Q: What does DFT (PBEsol) give for AsPtYb [P6̄2m] (external pressure of 6 GPa) (remark: doubtful: two programs disagree under PBEsol)?
A: The density of states within about 0.2 eV of the Fermi level is 0.331 states/eV per atom.

Q: What does r2SCAN+rVV10 give for C₁₀HgMn₂O₁₀ [P1̄] (remark: doubtful)?
A: The electron effective mass is 3.68 electron masses.

Task: estimate the AM05 result for CdZn4Se3Te2 [Cm].
Answer: formation energy -0.4 eV per atom

Q: What does v2-sregTM give for Ba₂Nb₅O₉ [P4/mmm] ((100) in-plane biaxial strain of +0.75%)?
A: The density of states within about 0.4 eV of the Fermi level is 0.199 states/eV per atom.

Task: estimate the PET-MAD-S 1.6 (machine-learned potential) result for 1T-HfS2 [P-3m1] (remark: doubtful: it includes the strain energy of another functional's geometry).
Answer: formation energy -1.8 eV per atom

Task: estimate the DFT (r2SCAN) result for AlCd₂ [Immm].
Answer: transverse speed of sound in a polycrystal 1.239 km/s and elastic Debye temperature 153.5 K

Task: estimate the PBEsol+DMFT result for C₈Ge₇Nb [P3m1] (keeping the NbSi₇C₈ lattice).
Answer: calculated band gap 0.0 eV

Q: What does DFT (r2SCAN) give for AlIn₆Sb₇ [R3m] (uniaxial [0001] strain of +2%, laterally clamped)?
A: The mean distance to the nearest neighbour is 2.817 Å, the shortest distance from In to its first shell of neighbours is 2.840 Å and the longest distance from In to its first shell of neighbours is 2.883 Å.

Q: What does DFT (r2SCAN) give for BaO₂Y₂ [I4/mmm]?
A: The density of states within about 0.2 eV of the Fermi level is 0.517 states/eV per atom.

Q: What does DFT (PBEsol) give for Ta₃W₁₃ [Amm2] (+2% [010] uniaxial strain)?
A: The volume is 16 Å³ per atom.

Q: What does DFT (r2SCAN) give for B2 GaNi?
A: The formation energy is -0.4 eV per atom.
As measured, it has a formation enthalpy of -89.7 kJ/mol (give or take 0.02, by high-temperature direct synthesis calorimetry).

Task: estimate the HSEsol result for CoTi₅ [P4/mmm].
Answer: calculated band gap 0.0 eV